First-principles data

CsCr2F6 [C2] by r2SCAN+U → V/N 18 Å³ per atom
α-strontium cyanamide by r2SCAN meta-GGA → V/N 17 Å³ per atom; vs experiment: SrCN2 (R-3m): volume 17.12 Å³/atom (293 K, diffraction)
YBiF6 [P-6] by r2SCAN meta-GGA → V/N 14 Å³ per atom
S8I [P-1] by r2SCAN+rVV10 → V/N 29 Å³ per atom